DFT results

PET-OMat-S (machine-learned potential) run on Cr₂AuSe₄ (space group Fd-3m, #227) finished: polycrystalline longitudinal sound velocity = 3.920 km/s, S-wave velocity of the polycrystalline material = 1.951 km/s, Debye temperature ΘD from the average sound velocity = 234.0 K
HSE run on ZrV₂ (space group P6/mmm, #191) finished: volume = 16.7 Å³/atom; vs lab value: ZrV2 (Fd-3m): volume = 17.09 Å³/atom (diffraction)